First-principles data

Task: estimate the r²SCAN result for WO2 (Pnma, no. 62).
Answer: density 10.95 g/cm³, energy above competing phases 220 meV/atom, cohesive energy 6.42 eV/atom and states at Fermi level 0.22 per eV per atom
Measurements on WO2 (P21/c) find a cohesive energy of 6.63 eV per atom (atomization enthalpy at 298 K, from measured heats, thermochemical cycle). Measurements on WO2 (monoclinic, P21/c) find a density of 10.8 g/cm³ (298 K).

Task: estimate the r2SCAN+U result for FeGaO3 (C2/m).
Answer: largest atomic moment 3.91 μB, magnetisation 0.00 T and lead of parallel spins over the best other order -204 meV per magnetic atom
In experiments on FeGaO3 (Pna21), the ordered moment is 4.5 μB (for Fe, Fe2 site). In experiments on FeGaO3 (orthorhombic Pc2_1n, Pna21), the saturation moment per atom is 0.09 μB (ceramic, 5 K, vibrating sample magnetometry).

Task: estimate the r²SCAN result for Pt2WO5 (C2/m, no. 12).
Answer: net magnetic moment 0.0 μB per atom

Q: What does r²SCAN give for MgHf3Mo (P213, no. 198)?
A: The net magnetic moment is 0.0 μB per atom.

Q: What does r2SCAN+rVV10 give for CuGaGe2P4 (I-4, no. 82) (nonmagnetic calculation)?
A: The formation energy is -0.2 eV per atom.

Q: What does r²SCAN give for Nb5VS8 (Pmna, no. 53)?
A: The bulk modulus is 108 GPa.

Task: estimate the r2SCAN+rVV10 result for AuScO (P4/nmm, no. 129).
Answer: formation energy -2.4 eV per atom

Task: estimate the r²SCAN result for Ag4CdFe2SnO8 (C2/m, no. 12).
Answer: shear modulus 32 GPa and Young's modulus 89 GPa

Task: estimate the r²SCAN result for VWNi2 (P21/m, no. 11).
Answer: formation energy -0.1 eV per atom

Task: estimate the r2SCAN+rVV10 result for Sn2GeAs4 (C2/m, no. 12).
Answer: density 5.24 g/cm³, energy above competing phases 52 meV/atom and cohesive energy 3.35 eV/atom

Task: estimate the r2SCAN+rVV10 result for Cu2MnHfS4 (Pc, no. 7).
Answer: largest atomic moment 4.17 μB, magnetisation 0.00 T and lead of parallel spins over the best other order -52.2 meV per magnetic atom

Q: What does r²SCAN give for Y2BeO4 (Fddd)?
A: The density is 4.85 g/cm³, the energy above competing phases is 148 meV/atom and the cohesive energy is 6.81 eV/atom.

Q: What does RPBE against the same structure relaxed again give for BaSO4 (P6222) (compare: structure)?
A: The energy in RPBE above the lower structure in its try's report is 3 meV per atom.

Q: What does r2SCAN+rVV10 give for BiSb2Se5 (Pbam, no. 55) (nonmagnetic calculation)?
A: The calculated least direct gap is 0.95 eV.

Task: estimate the r²SCAN result for GeSi2O2 (P2221, no. 17) (nonmagnetic calculation).
Answer: formation energy -1.7 eV per atom

Q: What does r²SCAN give for In2SnTe (I-42d, no. 122)?
A: The formation energy is -0.2 eV per atom.

Q: What does r2SCAN+U give for MgCoFe2Mo2O8 (C2/m)?
A: The largest atomic moment is 3.74 μB, the magnetisation is 0.07 T and the lead of parallel spins over the best other order is -217 meV per magnetic atom.

Q: What does r²SCAN give for LaYb2N3 (P-3m1)?
A: The formation energy is -1.5 eV per atom.

Q: What does DD-RSH-CAM with spin-orbit coupling give for InVO4 (P3121, no. 152)?
A: The calculated excess of the least direct gap over the band gap by DD-RSH-CAM is 0.04 eV.

Task: estimate the r²SCAN result for Sr2InAlO5 (P21/c, no. 14).
Answer: calculated least direct gap 3.12 eV

Task: estimate the PBEsol result for MnFe4Ga (Cmmm, no. 65).
Answer: net magnetic moment 0.5 μB per atom

Task: estimate the r2SCAN+rVV10 result for MnCoAsF (P21/c, no. 14).
Answer: density 6.10 g/cm³, energy above competing phases 95 meV/atom, cohesive energy 4.28 eV/atom and states at Fermi level 0.19 per eV per atom

Q: What does DD-RSH-CAM with spin-orbit coupling give for MgGeO3 (P63/mmc)?
A: The calculated excess of the least direct gap over the band gap by DD-RSH-CAM is 0.43 eV.

Task: estimate the r2SCAN+rVV10 result for Bi2CdO2F4 (I4mm).
Answer: formation energy -2.1 eV per atom

Q: What does r²SCAN give for the (210) facet of YPtIn (Pnma, no. 62)?
A: The surface energy is 1.0 J/m².

Task: estimate the r²SCAN result for hcp Re.
Answer: formation energy 0.0 eV per atom

Task: estimate the r²SCAN result for Ga2O3 (I4/m) (no spin).
Answer: calculated band gap 3.0 eV
In the lab, Ga2O3 (C2/m) shows a band gap of 4.9 eV (direct).

Task: estimate the r²SCAN result for YAl3O6 (C2/c, no. 15).
Answer: density 4.14 g/cm³, energy above competing phases 42 meV/atom and cohesive energy 6.64 eV/atom

Task: estimate the r²SCAN result for Mg5Fe3H20 (I-4, no. 82).
Answer: bulk modulus 62 GPa

Task: estimate the r²SCAN result for Cu2O(SeO4) (C2/c, no. 15).
Answer: volume 12 Å³ per atom

Q: What does r2SCAN+U give for Na6Co4O9Cl (Cm, no. 8)?
A: The formation energy is -1.4 eV per atom.

Task: estimate the r2SCAN+rVV10 result for Y2PtP2S (P4/nmm, no. 129).
Answer: volume 20 Å³ per atom